Q: What does r²SCAN+rVV10 give for S2SeSr3 [#71]?
A: The elastic modulus c11 is 94.8 GPa, the elastic modulus c12 is 17.1 GPa, the elastic modulus c13 is 42.9 GPa, the elastic modulus c22 is 120 GPa, the elastic modulus c23 is 17.0 GPa and the elastic modulus c33 is 94.8 GPa.

Q: What does r2SCAN give for Au5Ca4Zn3 [#6]?
A: The elastic modulus c46 is -0.7 GPa.

Task: estimate the r2SCAN result for I6O18PtRb2 [#148].
Answer: elastic modulus c15 3.4 GPa

Task: estimate the r²SCAN+U result for BMnO3 [#2].
Answer: elastic modulus c11 322 GPa, elastic modulus c12 97.5 GPa, elastic modulus c13 136 GPa, elastic modulus c22 255 GPa, elastic modulus c23 123 GPa and elastic modulus c33 272 GPa

Q: What does r2SCAN give for Sn3W(PO4)6 [R3]?
A: The elastic modulus c15 is -1.4 GPa.

Task: estimate the r2SCAN result for Ag2BBaSe4 [#121].
Answer: elastic modulus c11 96.4 GPa, elastic modulus c12 53.6 GPa, elastic modulus c13 36.4 GPa, elastic modulus c33 57.6 GPa, elastic modulus c44 17.0 GPa and elastic modulus c66 31.2 GPa

Q: What does r2SCAN give for Sr4Hf3SnO12 [P-1]?
A: The elastic modulus c11 is 283 GPa, the elastic modulus c12 is 115 GPa, the elastic modulus c13 is 107 GPa, the elastic modulus c22 is 284 GPa, the elastic modulus c23 is 93.7 GPa and the elastic modulus c33 is 301 GPa.

Q: What does r2SCAN give for anorthite (CaAl2Si2O8) [P-1]?
A: The elastic modulus c44 is 72.0 GPa, the elastic modulus c55 is 40.5 GPa, the elastic modulus c66 is 44.8 GPa, the elastic modulus c14 is -0.2 GPa, the elastic modulus c15 is 8.1 GPa and the elastic modulus c16 is -6.2 GPa.

Task: estimate the r2SCAN result for B4Ir3Pd2Y2 [#69].
Answer: elastic modulus c11 398 GPa, elastic modulus c12 118 GPa, elastic modulus c13 129 GPa, elastic modulus c22 265 GPa, elastic modulus c23 187 GPa and elastic modulus c33 288 GPa

Task: estimate the r²SCAN+U result for LaMgMnO6Sn [#7].
Answer: elastic modulus c44 64.1 GPa, elastic modulus c55 77.7 GPa, elastic modulus c66 81.4 GPa, elastic modulus c15 -20.1 GPa, elastic modulus c25 -11.0 GPa and elastic modulus c35 -11.5 GPa

Q: What does r2SCAN give for cadmium disulfate (CdS2O7) [#14]?
A: The elastic modulus c44 is 14.4 GPa, the elastic modulus c55 is 12.0 GPa, the elastic modulus c66 is 23.9 GPa, the elastic modulus c15 is 4.1 GPa, the elastic modulus c25 is 3.7 GPa and the elastic modulus c35 is 0.8 GPa.

Task: estimate the r²SCAN+rVV10 result for BiSbSn2 [#166].
Answer: elastic modulus c11 93.4 GPa, elastic modulus c12 32.7 GPa, elastic modulus c13 47.0 GPa, elastic modulus c33 78.4 GPa, elastic modulus c44 44.6 GPa and elastic modulus c14 20.8 GPa

Q: What does r2SCAN give for AlHf3O [#63]?
A: The elastic modulus c11 is 249 GPa, the elastic modulus c12 is 133 GPa, the elastic modulus c13 is 110 GPa, the elastic modulus c22 is 219 GPa, the elastic modulus c23 is 108 GPa and the elastic modulus c33 is 266 GPa.

Task: estimate the r2SCAN result for Cu3FeZr4 [#123].
Answer: elastic modulus c11 178 GPa, elastic modulus c12 91.1 GPa, elastic modulus c13 98.9 GPa, elastic modulus c33 169 GPa, elastic modulus c44 35.5 GPa and elastic modulus c66 35.9 GPa

Task: estimate the r²SCAN+U result for hexagonal potassium hexafluoromanganate.
Answer: elastic modulus c11 53.0 GPa, elastic modulus c12 19.6 GPa, elastic modulus c13 17.8 GPa, elastic modulus c33 46.1 GPa and elastic modulus c44 14.0 GPa

When BiFeO3 (R3c) is measured, the C11 is 215 GPa (by acoustic pump-probe spectroscopy, on a single crystal) and the C44 is 40 GPa (by acoustic pump-probe spectroscopy, on a single crystal).
Task: estimate the r²SCAN+U result for rhombohedral BFO.
Answer: elastic modulus c11 229 GPa, elastic modulus c12 120 GPa, elastic modulus c13 48.9 GPa, elastic modulus c33 158 GPa, elastic modulus c44 39.2 GPa and elastic modulus c14 24.7 GPa